Calculated properties

[LAK] antiperovskite Sc3AlC, neutral antisite C on the Al sublattice, 40-atom supercell, referenced to the pure elements (remark: doubtful: it includes the strain energy of another functional's geometry): formation enthalpy = 3.71 eV
[DFT (LDA)] SnBi in I-4m2, (100) surface, 15.5 Å film: density of states within about 0.2 eV of the Fermi energy = 0.497 states/eV per atom
[HSE06@PBE] monoclinic ordered MoS0.5SeTe0.5 in P2_1/m, two-dimensional crystal, 2-layer slab: ionisation energy = 5.42 eV
[DFT-PBEsol] orthorhombic Na2PbO2(010) surface in P2_12_12_1, 6.8 Å slab: surface energy γ = 0.92 J/m^2
[DFT-PBEsol] ThCr2Si2-type LaCo2P2(101) surface in I4/mmm, 7.1 Å slab: vacuum work function = 4.26 eV
[DFT-PBE] rhombohedral TaSiC2 in R3m, P-on-C substitution (next to 3 Si and 1 Ta), 1/14 substitution: energy of substitution = -0.38 eV
[vdW-DF-cx] TiCl4 in P2/c (remark: doubtful): directionally averaged hole effective mass (harmonic mean) = 2.032 m_0
[DFT (r2SCAN)] triclinic ordered Ba0.5Sr0.5Cd2P2 in P-1, Se-on-P substitution (site 1 of 2), 1/12 substitution: calculated maximum gap around the Fermi energy = 1.088 eV, calculated energy separation between the highest filled and lowest empty states = 0.000 eV
[DFT (r2SCAN)] dhcp Al: density of states within about 0.2 eV of the Fermi energy = 0.361 states/eV per atom, average v_F = 13.54 10⁵ m/s
[DFT-PBEsol] rock-salt TiN(110) surface in Fm-3m, 6.0 Å slab (remark: doubtful: it includes the strain energy of another functional's geometry): surface energy γ = 3.02 J/m^2
[PBE+U+D3(BJ)] cubic Cu4OS(110) surface in P-43m, 6.4 Å slab: EA = 4.19 eV
[TPSS] beta-Y2Si2O7 in C2/m: cell volume per atom = 13.2 Å^3/atom; vs experiment: volume 12.91 Å³/atom (100 K, diffraction)
[PBE+D3(BJ)] monoclinic ordered InTe0.25Se0.5S0.25 in Cm: cell volume per atom = 29.7 Å^3/atom
[revPBE+D3(BJ)] rhombohedral BiSbSeTe2 in R3m, two-dimensional crystal, 2-layer slab: cleavage energy = 0.69 J/m^2
[HSE06@PBE] orthorhombic SiO2(100) surface in Pna2_1, 5.1 Å slab: calculated energy band gap = 7.51 eV; vs experiment: bulk SiO2 (α-quartz, P3121): band gap 8.9 eV
[DFT-PBE] cubic ZnSe(110) surface, 8.0 Å slab: EA = 3.89 eV; vs experiment: electron affinity 4.12 eV ((110) face, photoemission ionisation energy minus band gap)
[DFT (r2SCAN)] monoclinic PtNi3Ge2Si2 in Pm, neutral antisite Si on the Ni sublattice (site 1 of 3), 32-atom host supercell: density of states within about 0.4 eV of the Fermi energy = 0.336 states/eV per atom
[vdW-DF-cx] NbSSe in R3m, sheet, 2 layers: density of states within about 0.2 eV of the Fermi energy = 0.917 states/eV per atom
[MACE-MPA-0 (machine-learned potential)] YAl3P3N in Cm: cell volume per atom = 19.8 Å^3/atom
[DFT (r2SCAN)] Al3In2GaTe3Se3, two-dimensional crystal: E_mix (reference: In5GaTe3Se3 and Al5GaTe3Se3 sheets of the same type) = -16.03 meV atom⁻¹
[hybrid DFT (HSE06)] monoclinic ordered Sn0.5Ge0.5Te(010) surface in Cm, 4.3 Å slab: calculated energy band gap = 0.87 eV
[AM05] monoclinic ordered ZnS0.6Te0.4 in C2, neutral Zn-site vacancy (site 3 of 3), 40-atom host supercell (remark: doubtful): calculated maximum gap around the Fermi energy = 0.814 eV
[PBE+D3(BJ)] trigonal Mn2VSbTe5 in P3m1, two-dimensional crystal, 1 monolayer: heat of formation = -0.07 eV per atom
[DFT-PBEsol] orthorhombic TiMo3CN(010) surface in Imm2, 8.5 Å slab: average nearest-neighbor distance = 2.048 Å, geometric slab thickness excluding atomic radii = 6.786 Å, minimum nearest-neighbour distance = 1.998 Å
[DFT (r2SCAN)] beta-Ag2Te in P2_1/c: calculated energy separation between the highest filled and lowest empty states = 0.000 eV
[hybrid DFT (HSE06)] ε-FeSi: calculated E_g (direct) = 1.529 eV; vs experiment: smallest direct gap 0.07 eV (cubic FeSi (B20), single crystal, 7 K, spectroscopic ellipsometry)
[DFT-PBEsol] ScBiO2Te in Fmm2, neutral Bi-on-Te antisite, under -2% of biaxial strain in the (110) plane (on the ordered crystal's own axes), 25-atom cell, from the pure elements: formation enthalpy = 1.60 eV
[DFT-PBEsol] monoclinic ordered Sn0.25Si0.25Ge0.5O2 in C2: ε_∞ (isotropic average) = 2.966, direction-averaged n(0) = 1.722
[DFT-PBEsol] hexagonal MnTe in P6_3/mmc, neutral Te-site vacancy, 32-atom host supercell (remark: not the ground state): density of states within about 0.4 eV of the Fermi energy = 0.897 states/eV per atom, spin polarisation in the vicinity of the Fermi level = -30.78 %, net spin magnetic moment per cell = 60.85 μ_B, maximum site-projected spin moment = 3.762 μ_B
[DFT-PBEsol] rock-salt BaS(110) surface in Fm-3m, 15.7 Å slab: ionisation energy = 3.82 eV; vs experiment: BaS (cubic, Fm-3m): ionisation energy 4.9 eV (298 K, photoelectric threshold)
[DFT-PBEsol] Al3PAs2 in P3m1, (11-20) surface, 4.0 Å film: average nearest-neighbor distance = 2.355 Å, geometric slab thickness excluding atomic radii = 2.540 Å, minimum nearest-neighbour distance = 2.298 Å
[LAK] delafossite LaCuO2(11-20) surface in R-3m, 7.6 Å slab: EA = 1.56 eV